AlPO4 (C2/c): theory against experiment

Volume: calculated: r2SCAN meta-GGA 22.86 Å³/atom | experiment: 22.45 Å³/atom (diffraction); 22.51 Å³/atom (diffraction)